Compound & Symmetry & Case & Theory & Remark & Result & experiment \\
\hline
Ge2SSe & - & sheet, +4% uniaxial strain along a shortest lattice vector & CHGNet 0.3.0 (machine-learned potential) & doubtful: it relaxed to a cell whose proportions differ from the given one's by over 8%; without LO-TO splitting & highest zone-center phonon 218 cm-1 & - \\
hexagonal MgZn$_{2}$O$_{3}$ & P6$_{3}$mc, hexagonal & - & DFT (r2SCAN) & doubtful: it includes the strain energy of another functional's geometry & formation energy -2.1 eV/atom & - \\
trigonal WMo$_{3}$S$_{7}$Se & P3m1, trigonal & biaxial ε$_{∥}$ = -1%, (0001) plane & vdW-DF-C09 & - & electron effective mass 0.60 m_e & - \\
trigonal Ge$_{3}$S$_{2}$Se & P$\bar{3}$m1, trigonal & - & DFT-PBEsol & without LO-TO splitting & highest zone-center phonon 253 cm-1 & - \\
cubic ordered Mg$_{0.5}$Zn$_{0.5}$Se & Fd$\bar{3}$m, cubic & - & GLLB-SC & - & electron effective mass 0.25 m_e & - \\
tetragonal Ag$_{2}$PbGeSe$_{4}$ & I$\bar{4}$, tetragonal & under uniaxial strain of -1% in the [110] direction & DFT-PBE & doubtful & electron effective mass 0.45 m_e & - \\
rock-salt TiN & - & - & GFN1-xTB (tight binding) & - & longitudinal speed of sound in a polycrystal 8.130 km/s; transverse speed of sound in a polycrystal 4.256 km/s; elastic Debye temperature 676.8 K & longitudinal speed of sound = 9.4 km/s (Brillouin scattering), transverse speed of sound = 5.72 km/s (Brillouin scattering), Debye temperature = 650 K \\
orthorhombic SnCSi$_{2}$O$_{8}$ & Cmmm, orthorhombic & - & DFT-PBE & - & formation energy -1.3 eV/atom & - \\
scheelite-type NaO4I & I41/a & -3% biaxial strain in the (001) plane & DFT (LDA) & - & calculated band gap 1.7 eV & - \\
tetragonal ordered Hf$_{0.5}$Zr$_{0.5}$O$_{2}$ & P4/nbm, tetragonal & using the HfTiO$_{4}$ cell parameters & DFT-PBEsol & - & electron effective mass 0.77 m_e & - \\
B3 HfN & - & biaxial ε$_{∥}$ = +1.2%, (001) plane & DFT-PBEsol & - & density 10.96 g/cm³; mean distance to the nearest neighbour 2.116 Å; shortest distance from Hf to its first shell of neighbours 2.116 Å; longest distance from Hf to its first shell of neighbours 2.116 Å; strain normal to the (001) plane -1.212 % & unstrained HfN (Fm-3m): density = 13840 kg/m³ \\
ZrCl4 & P2/c & +1.2% uniaxial strain along [100] & PBE+D3(BJ) & without LO-TO splitting & highest zone-center phonon 396 cm-1 & - \\
TaNbBi2 & Imm2 & - & DFT-PBEsol & - & bulk modulus 125 GPa & - \\
orthorhombic ordered Ta$_{0.5}$Nb$_{0.5}$O$_{2}$ & Cmmm, orthorhombic & - & CHGNet 0.3.0 (machine-learned potential) & without LO-TO splitting & highest zone-center phonon 473 cm-1 & - \\
MoSeTe & - & sheet, +1.5% biaxial strain in its plane & DFT-PBE & - & energy relative to the unstrained cell 4.981 meV/atom; mean in-plane stress, positive in tension 1.646 N/m & - \\
K2NiF4-type Sr$_{2}$SnO$_{4}$ & I4/mmm, tetragonal & biaxial ε$_{∥}$ = -1.2%, (100) plane & DFT-PBE & - & calculated smallest direct gap 3.448 eV & unstrained Sr2SnO4 (Cmce): optical gap = 4.6 eV (roughly, at an unstated temperature, by optical absorption) \\
tetragonal HfZr$_{2}$NbO$_{8}$ & P$\bar{4}$m2, tetragonal & - & DFT (r2SCAN) & doubtful & density of states within about 0.4 eV of the Fermi level 0.248 states/eV per atom & - \\
PdNi6In5 & Imm2 & - & DFT-PBEsol & - & lattice constant a 5.112 Å; lattice constant b 8.634 Å; lattice constant c 8.881 Å; density 8.749 g/cm³; mean distance to the nearest neighbour 2.555 Å; shortest distance from Ni to its first shell of neighbours 2.526 Å & - \\
Cs3Ag3Bi2 & P-6m2 & - & LAK & doubtful: it includes the strain energy of another functional's geometry & formation energy 0.1 eV/atom & - \\
monoclinic PbSn$_{3}$O$_{4}$ & Cm, monoclinic & pressurized to 0.5 GPa & DFT (LDA) & - & hole mass (harmonic mean over directions) 0.899 m_e & - \\
rhombohedral BaCaF$_{2}$Cl$_{2}$ & R$\bar{3}$m, rhombohedral & pressurized to 2 GPa & PET-OMAD-S (machine-learned potential) & - & volume 22 Å³/atom & - \\
rhombohedral PbSi$_{4}$C$_{5}$ & R3m, rhombohedral & - & GFN1-xTB (tight binding) & - & volume 12 Å³/atom & - \\
cubic Cr$_{3}$Si & Pm$\bar{3}$n, cubic & pressurized to 8 GPa & SCAN & - & calculated band gap 0.0 eV & Cr3Si (A15, Pm-3n) at ambient pressure: band gap = 0 eV (metallic, no gap) \\
orthorhombic EuPdGa$_{3}$ & Cmcm, orthorhombic & - & PBE+U & - & formation energy -0.6 eV/atom & - \\
orthorhombic ZrSnO$_{4}$ & Pnc2, orthorhombic & - & rSCAN & - & volume 12 Å³/atom & - \\
rhombohedral AgAlSSe & R3m, rhombohedral & - & MACE-MPA-0 (machine-learned potential) & - & formation energy -0.5 eV/atom & - \\
trigonal ordered Al$_{0.5}$Ga$_{0.5}$N & P3m1, trigonal & (11$\bar{2}$0) biaxial strain, ε$_{∥}$ = -3%, ε$_{⊥}$ = 0 & DFT (LDA) & - & calculated smallest direct gap 3.337 eV & - \\
trigonal ordered GaTe0.25Se0.25S0.5 & P3m1 & +0.8% (0001) biaxial strain & PBE+D3(BJ) & doubtful: the gap is so narrow that the bands may be inverted & electron effective mass 0.13 m_e & - \\
hexagonal Hf$_{5}$ZrN$_{6}$ & P$\bar{6}$2m, hexagonal & under uniaxial strain of +1.5% in the [0001] direction & DFT-PBE & - & density of states within about 0.4 eV of the Fermi level 0.283 states/eV per atom; energy relative to the unstrained cell 3.962 meV/atom; uniaxial stress, positive in tension 7.040 GPa & - \\
orthorhombic ordered Mg$_{0.4}$Zn$_{0.6}$O & Imm2, orthorhombic & biaxial ε$_{∥}$ = +1.5%, (010) plane & DFT (r2SCAN) & doubtful & hole mass (harmonic mean over directions) 1.222 m_e & - \\
monoclinic Hf$_{2}$TaS$_{5}$Se & Cm, monoclinic & - & PBE+D3(BJ) & - & volume 21 Å³/atom & - \\
SnGePCl & - & sheet, +2.25% biaxial strain in its plane & LAK & - & electron effective mass 0.25 m_e & - \\